Simulation summary

r2SCAN meta-GGA gives CdSiN2 (space group I-42d, tetragonal) a volume of 11.8 Å3/atom.
HISS gives In2BNP2 (space group Cm, monoclinic) a volume of 16.7 Å3/atom.
r2SCAN meta-GGA gives CaAsO2Cl (space group P2_1/m, monoclinic) a volume of 17.9 Å3/atom.
optB88-vdW predicts that BiSbP2S2 (space group P1) has a volume of 28.1 Å3/atom.
r2SCAN+D4 predicts that Sr6Ca2N4Se (space group R3m, rhombohedral) (+1.6% biaxial strain in the (0001) plane) has a volume of 27.1 Å3/atom.
DFT (PBEsol) gives Rb2Ra2SO2 (space group C2/m, monoclinic) a volume of 31.4 Å3/atom.
BEEF-vdW gives CaAl3Au4 (space group P4/mmm) a volume of 18.7 Å3/atom.
r2SCAN meta-GGA predicts that Sc2GaAl3 (space group Pmm2) has a volume of 18.0 Å3/atom.
r2SCAN meta-GGA gives ThOsH6 (space group R-3m) a volume of 8.7 Å3/atom.
rVV10 gives ScPS4 (space group P-1, triclinic) a volume of 22.2 Å3/atom.
SevenNet-0 (machine-learned potential) gives GaPOS3 (space group P1, triclinic) (-1.2% uniaxial strain along [001]) a volume of 21.5 Å3/atom.
DFT (PBEsol) predicts that Ca2Au2PSb (space group P3m1, trigonal) (at 1 GPa) has a volume of 21.9 Å3/atom.
optPBE-vdW gives InHgBi2As2 (indium mercury bismuth arsenide) (space group Pm, monoclinic) a volume of 29.5 Å3/atom.
rMS-RPBEl predicts that ScInBiO2 (space group I4mm) (+1.2% biaxial strain in the (001) plane) has a volume of 19.1 Å3/atom.
r2SCAN meta-GGA gives Mg3HgS4 (space group P-43m) (at 3 GPa) a volume of 22.3 Å3/atom.
r2SCANh predicts that BaSiS3 (space group C2/m, monoclinic) has a volume of 25.4 Å3/atom.
SCAN+rVV10 predicts that GeF3 (space group Fm-3m) has a volume of 16.1 Å3/atom.
mBEEF predicts that Mo3Rh2Pt intermetallic (space group P3m1, trigonal) has a volume of 14.6 Å3/atom.
HSE06 hybrid DFT predicts that SrPb2SiCl2 (space group C2/m, monoclinic) has a volume of 33.2 Å3/atom.
r2SCAN meta-GGA predicts that TiAg3 (space group P63/mmc) (-1% biaxial strain in the (0001) plane) (remark: doubtful) has a volume of 17.0 Å3/atom.
r2SCAN+rVV10 predicts that Hf4AgSnN2 (hafnium silver tin nitride) (space group P-6m2, hexagonal) has a volume of 16.1 Å3/atom.
DFT (PBEsol) gives YRuIr (space group Imma) (+1.5% biaxial strain in the (001) plane) a volume of 17.6 Å3/atom.
DFT-LDA gives CaLaPdAg (space group F-43m) a volume of 22.8 Å3/atom.
r2SCAN meta-GGA predicts that RbCsSc2Se4 (rubidium cesium scandium selenide) (space group P-6m2, hexagonal) has a volume of 28.4 Å3/atom.
DFT-LDA gives MgCdZn2Te2S2 (space group P2, monoclinic) a volume of 25.3 Å3/atom.
PET-OMat-S (machine-learned potential) predicts that NaLuS2 (sodium lutetium sulfide) (space group R-3m, rhombohedral) has a volume of 22.0 Å3/atom. As measured, it has a volume of 21.69 Å³/atom (300 K, diffraction).
r2SCAN+SOC predicts that Hf2Ti2CN (space group Cmmm, orthorhombic) has a volume of 14.2 Å3/atom.
HSE06 hybrid DFT predicts that PdNiGe (palladium nickel germanide) (space group P4/nmm, tetragonal) (-0.75% biaxial strain in the (110) plane) has a volume of 13.3 Å3/atom.
HSE06 hybrid DFT gives Ga4P2AsSb (space group Pmm2, orthorhombic) a volume of 23.0 Å3/atom.
HSE06 hybrid DFT predicts that VNiSi (vanadium nickel silicide) (space group C2/m, monoclinic) has a volume of 12.0 Å3/atom.
DFT (PBEsol) gives CrC4 (chromium carbide) (space group P4/mnc, tetragonal) a volume of 9.1 Å3/atom.
SevenNet-l3i5 (machine-learned potential) gives Zn2Sn2AsSb3 (space group C2, monoclinic) a volume of 31.0 Å3/atom.